Simulation summary

formula & space group & system & method & remark & result & lab value \\
\hline
wurtzite GaN & P63mc, #186 & - & PBE & - & lowest optical phonon at the zone centre (negative if imaginary) 136.0 cm⁻¹; mean electronic relative permittivity 5.972 & electronic permittivity = 5.35 (wurtzite, high-frequency) \\
trigonal N2 Nb1 Ta1 & P3m1, #156 & - & PET-MAD-S 1.6 (machine-learned potential) & - & lowest optical phonon at the zone centre (negative if imaginary) 108.6 cm⁻¹ & - \\
HfSSe & P3m1 & - & PBE+D3(BJ) & - & lowest optical phonon at the zone centre (negative if imaginary) 108.5 cm⁻¹; mean electronic relative permittivity 11.01; long-wavelength refractive index (mean over directions) 3.318 & HfSSe (CdI2 type, P-3m1): electronic permittivity = 9.8 (in the basal plane, 298 K, infrared reflectance) \\
tetragonal Hf1 O6 Pb2 Ti1 & P4mm, #99 & - & PBEsol & - & lowest optical phonon at the zone centre (negative if imaginary) 38.78 cm⁻¹; mean electronic relative permittivity 6.560; long-wavelength refractive index (mean over directions) 2.561; birefringence (extraordinary less ordinary index) -0.082 & - \\
trigonal Mg1 O2 Zn1 & P-3m1, #164 & uniaxial strain ε = +1.2% along [11-20] & rigid-ion Morse (force field) & - & lowest optical phonon at the zone centre (negative if imaginary) 88.36 cm⁻¹ & - \\
NiAg & R-3m & +0.5% uniaxial strain along [0001] & EAM (force field) & - & lowest optical phonon at the zone centre (negative if imaginary) 92.09 cm⁻¹ & - \\
trigonal F6 Pt1 Rb2 & P-3m1, #164 & strained +0.75% in shear between [11-20] and [1-100] & r2SCAN & - & lowest optical phonon at the zone centre (negative if imaginary) 75.89 cm⁻¹; mean electronic relative permittivity 2.370; long-wavelength refractive index (mean over directions) 1.540 & unstrained F6 Pt1 Rb2 (P-3m1): refractive index = 1.542 (powder, at 589 nm, in the basal plane, grain immersion in white light) \\
rhombohedral Hg1 Te2 Zn1 & R3m, #160 & under biaxial strain of +3.6% in the (11-20) plane & PBE+D4 & - & lowest optical phonon at the zone centre (negative if imaginary) 44.50 cm⁻¹ & - \\
tetragonal Al1 Ga2 N4 Sc1 & P-42m, #111 & - & PBE & - & lowest optical phonon at the zone centre (negative if imaginary) 180.1 cm⁻¹; mean electronic relative permittivity 6.033; long-wavelength refractive index (mean over directions) 2.456; birefringence (extraordinary less ordinary index) -0.025 & - \\
EuCa & P4/mmm & - & PBEsol & not the ground state & lowest optical phonon at the zone centre (negative if imaginary) 102.4 cm⁻¹ & - \\
tetragonal Au2 P2 Y1 & I4/mmm, #139 & - & PBE & - & lowest optical phonon at the zone centre (negative if imaginary) -47.75 cm⁻¹ & - \\
monoclinic Fe2 Mn1 Ni3 & C2/m, #12 & - & MEAM (force field) & - & lowest optical phonon at the zone centre (negative if imaginary) 130.9 cm⁻¹ & - \\
trigonal C2 Pb1 Si1 & P3m1, #156 & under biaxial strain of -1.5% in the (10-10) plane & PBE & - & lowest optical phonon at the zone centre (negative if imaginary) 134.3 cm⁻¹ & - \\
orthorhombic Hf2 Mg1 Nb1 & Pmm2, #25 & - & SevenNet-0 (machine-learned potential) & - & lowest optical phonon at the zone centre (negative if imaginary) 32.06 cm⁻¹ & - \\
CaF2-type CoSi2 & - & under biaxial strain of -2% in the (001) plane & PET-OMat-S (machine-learned potential) & - & lowest optical phonon at the zone centre (negative if imaginary) 289.8 cm⁻¹ & - \\
orthorhombic O4 Si1 Ti1 & Cmmm, #65 & - & PBE & doubtful & lowest optical phonon at the zone centre (negative if imaginary) 22.56 cm⁻¹; mean electronic relative permittivity 5.751; long-wavelength refractive index (mean over directions) 2.398 & - \\
rhombohedral Ag1 Al2 Cu1 & R3m, #160 & - & EAM (force field) & - & lowest optical phonon at the zone centre (negative if imaginary) 71.30 cm⁻¹ & - \\
cubic Ca1 F2 & Fm-3m, #225 & under biaxial strain of -1% in the (001) plane & SevenNet-0+D3(BJ) (machine-learned potential) & - & lowest optical phonon at the zone centre (negative if imaginary) 227.8 cm⁻¹ & - \\
tetragonal Ga1 In2 P1 Sb2 & I-4m2, #119 & - & PET-OMAD-S (machine-learned potential) & - & lowest optical phonon at the zone centre (negative if imaginary) 45.65 cm⁻¹ & - \\
rhombohedral In2 N5 Sc2 Y1 & R-3m, #166 & - & MACE-MPA-0 (machine-learned potential) & - & lowest optical phonon at the zone centre (negative if imaginary) 66.13 cm⁻¹ & - \\
tetragonal Mn1 Ni6 Pt1 & P4/mmm, #123 & - & MACE-MPA-0 (machine-learned potential) & - & lowest optical phonon at the zone centre (negative if imaginary) 114.6 cm⁻¹ & - \\
rhombohedral O3 Sn1 Zr1 & R3m, #160 & under biaxial strain of -1% in the (0001) plane & PBE+D3(BJ)-ATM & - & lowest optical phonon at the zone centre (negative if imaginary) 137.9 cm⁻¹; mean electronic relative permittivity 5.832; long-wavelength refractive index (mean over directions) 2.415; birefringence (extraordinary less ordinary index) -0.104 & - \\
rhombohedral Ca1 F1 N1 Sr1 & R3m, #160 & under biaxial strain of -0.5% in the (0001) plane & PBEsol & - & lowest optical phonon at the zone centre (negative if imaginary) 125.6 cm⁻¹; mean electronic relative permittivity 4.631; long-wavelength refractive index (mean over directions) 2.152 & - \\
tetragonal Al2 Co1 Rh1 & P4/mmm, #123 & uniaxial strain ε = +1.5% along [100] & RPBE & - & lowest optical phonon at the zone centre (negative if imaginary) 151.4 cm⁻¹ & - \\
hcp Ru & P63/mmc & +2.25% biaxial strain in the (0001) plane & r2SCAN & - & lowest optical phonon at the zone centre (negative if imaginary) 190.6 cm⁻¹ & - \\
cubic Au1 Ni2 Sn1 & Fm-3m, #225 & - & PET-OMat-S (machine-learned potential) & - & lowest optical phonon at the zone centre (negative if imaginary) 127.7 cm⁻¹ & - \\
PbF2 & Fm-3m & +3% biaxial strain in the (111) plane & BLYP & - & lowest optical phonon at the zone centre (negative if imaginary) 60.01 cm⁻¹; mean electronic relative permittivity 3.140; long-wavelength refractive index (mean over directions) 1.772; birefringence (extraordinary less ordinary index) 0.010 & unstrained PbF2 (cubic, Fm-3m): refractive index = 1.73 (at 2000 nm); unstrained PbF2 (fluorite, Fm-3m): electronic permittivity = 2.9 (approximate value) \\
hexagonal Ga2 W1 & P63/mmc, #194 & - & MACE-MPA-0 (machine-learned potential) & - & lowest optical phonon at the zone centre (negative if imaginary) -57.54 cm⁻¹ & - \\
K2ScTa2O8 & P4/mmm & - & MACE-MPA-0 (machine-learned potential) & - & lowest optical phonon at the zone centre (negative if imaginary) -294.0 cm⁻¹ & - \\
hexagonal Hg2 La1 & P6/mmm, #191 & under biaxial strain of -1% in the (0001) plane & r2SCAN & - & lowest optical phonon at the zone centre (negative if imaginary) 43.16 cm⁻¹ & - \\
rhombohedral Mg2 S6 Ti1 Zr1 & R3, #146 & uniaxial strain ε = -3% along [11-20] & PET-OMAD-S (machine-learned potential) & - & lowest optical phonon at the zone centre (negative if imaginary) 90.68 cm⁻¹ & - \\
monoclinic Al1 P1 S2 Te2 & C2, #5 & +3% biaxial strain in (001), no Poisson relaxation & PBE+D3(BJ) & - & lowest optical phonon at the zone centre (negative if imaginary) 42.12 cm⁻¹ & - \\